Computed values

1. L10 GaTi [P4/mmm, tetragonal], +1.2% uniaxial strain along [001]: MACE-MPA-0 (machine-learned potential) strain-induced change in total energy 0.758 meV/atom, uniaxial stress (tension positive) 1.301 GPa
2. orthorhombic Al12CoMn [Amm2, orthorhombic]: DFT (PBE) maximum spin magnetic moment on a single atom 0.000 Bohr magnetons
3. MnP-type iron arsenide [Pnma, orthorhombic], +2.4% shear strain between [001] and [100]: DFT (PBE) mean nearest-neighbour distance 2.336 Å, shortest bond length from As to its first coordination sphere 2.317 Å, d_max from As to its first coordination shell 2.529 Å
4. orthorhombic Ni3Co2Si10 [Immm, orthorhombic], +1.6% uniaxial strain along [010]: DFT (PBEsol) d_max from Si to its first coordination shell 2.762 Å, mean ε_trans -0.565 %
5. trigonal CuAsPCl [P3m1, trigonal]: r²SCAN+D3(BJ) volume 18.6 Å^3/atom
6. trigonal Ni3RuSi2 [P-3m1, trigonal]: PET-OMat-S (machine-learned potential) (remark: without LO-TO splitting) highest optical phonon frequency at Γ 381 cm^-1
7. monoclinic NiTi7Si8 [Cm, monoclinic]: SevenNet-l3i5 (machine-learned potential) volume 14.7 Å^3/atom
8. rhombohedral In3AlCd2O8 [R-3m, rhombohedral], +3.6% biaxial strain in the (0001) plane: DFT-LDA (remark: doubtful) directional harmonic mean hole mass ⟨1/m_h*⟩⁻¹ 1.774 mₑ
9. fcc cobalt: DFT (PBEsol) net magnetization 1.65 μB per atom; vs measured: saturation moment per atom = 1.753 μB (fcc, 0 K)
10. rhombohedral BiTi2LaO6 [R32, rhombohedral]: DFT (PBEsol) volume 12.0 Å^3/atom
11. zinc-blende aluminum nitride, +2.25% biaxial strain in the (111) plane: DFT (PBEsol) static dielectric constant κ 8.9; vs measured: AlN (F-43m): static permittivity = 8.07 (film, from the ellipsometric dielectric function)
12. orthorhombic Sn2Pb4P2O13 [Imm2, orthorhombic]: DFT (PBEsol) directional harmonic mean hole mass ⟨1/m_h*⟩⁻¹ 0.859 mₑ
13. W3Mo5 [C2], +2.4% biaxial strain in the (001) plane: r2SCAN meta-GGA unit-cell edge length a 5.603 Å, length of lattice vector b 18.30 Å, lattice parameter c 2.698 Å, ρ 13.19 g/cm^3, mean nearest-neighbour distance 2.698 Å, shortest bond length from W to its first coordination sphere 2.698 Å
14. monoclinic Sn2NiCu4Ag [Pm, monoclinic]: r2SCAN meta-GGA density of states within about 0.2 eV of the Fermi energy 0.330 states/eV per atom
15. orthorhombic GaIn2Se3 [Immm, orthorhombic]: PET-MAD-S 1.6 (machine-learned potential) (remark: without LO-TO splitting) highest optical phonon frequency at Γ 143 cm^-1
16. zinc-blende gallium arsenide, -1.5% biaxial strain in the (110) plane: DFT (PBE) ρ 5.173 g/cm^3, mean nearest-neighbour distance 2.462 Å, shortest bond length from As to its first coordination sphere 2.462 Å, d_max from As to its first coordination shell 2.480 Å, strain along the (110) plane normal 0.827 %; vs measured: unstrained GaAs (cubic, F-43m): density = 5.32 g/cm³ (298 K)
17. SnTe, sheet: HSE06@PBE ionization potential (IP) 4.03 eV
18. tetragonal Al2CoRu [P4/mmm, tetragonal]: r²SCAN+rVV10 density of states within about 0.2 eV of the Fermi energy 0.440 states/eV per atom, Fermi-surface average of v_F 5.285 10⁵ m/s
19. CuPt-ordered GaAlAs2: MACE-MPA-0 (machine-learned potential) volume 23.5 Å^3/atom
20. Pb5Ge11 [P3m1]: PET-OMat-S (machine-learned potential) incompressibility 42 GPa
21. orthorhombic Au4GeSiSb4 [Amm2, orthorhombic]: MACE-MPA-0 (machine-learned potential) lowest q = 0 optical phonon frequency ν_opt (minus sign if imaginary) 18.71 cm^-1
22. GeSiO4 [Fmmm], at 16 GPa: DFT (PBEsol) volume 17.1 Å^3/atom
23. tetragonal tungsten disilicide, -1% biaxial strain in the (100) plane: MACE-MPA-0 (machine-learned potential) strain-induced change in total energy 5.520 meV/atom, mean biaxial stress (tension positive) -6.596 GPa
24. tetragonal CdZr [P4/nmm, tetragonal]: DFT (PBE) density of states within about 0.2 eV of the Fermi energy 0.730 states/eV per atom, Fermi-surface average of v_F 4.012 10⁵ m/s, Drude ħω_p (rms average over x, y and z) 4.652 eV, in-plane Drude plasma frequency 4.801 eV, intraband plasma energy for polarisation parallel to the c axis 4.338 eV, (ρλ)_avg over directions 12.83 10⁻¹⁶ Ω m²
25. monoclinic VTa3S10 [Cm, monoclinic]: DFT (PBEsol) density of states within about 0.4 eV of the Fermi energy 0.394 states/eV per atom
26. monoclinic InSc2Y2N5 [Cm, monoclinic]: LAK (remark: doubtful) conduction-band effective mass 0.49 mₑ
27. hexagonal NiMnP [P-62m, hexagonal], +1.6% biaxial strain in the (11-20) plane: r2SCAN meta-GGA net magnetization 1.00 μB per atom
28. orthorhombic osmium diantimonide [Pnnm, orthorhombic], +1% uniaxial strain along [100]: HSE06@PBE calculated min. direct gap 1.223 eV
29. monoclinic NiPtCo2Si4 [Pm, monoclinic], -3% biaxial strain in the (001) plane: DFT (PBE) density of states within about 0.2 eV of the Fermi energy 0.250 states/eV per atom
30. anatase hafnium oxide: DFT (PBE) (remark: without LO-TO splitting) highest optical phonon frequency at Γ 639 cm^-1; vs measured: HfO2 (monoclinic, P21/c): highest zone-centre phonon = 774 cm⁻¹ (highest Raman-active mode, Raman spectroscopy)
31. trigonal Mo2S2SeTe [P3m1, trigonal], +0.5% biaxial strain in the (0001) plane: rVV10 (remark: doubtful: the gap is so narrow that the bands may be inverted) conduction-band effective mass 0.74 mₑ
32. orthorhombic MoWN2 [Pmm2, orthorhombic]: LAK calculated band gap E_g 0.00 eV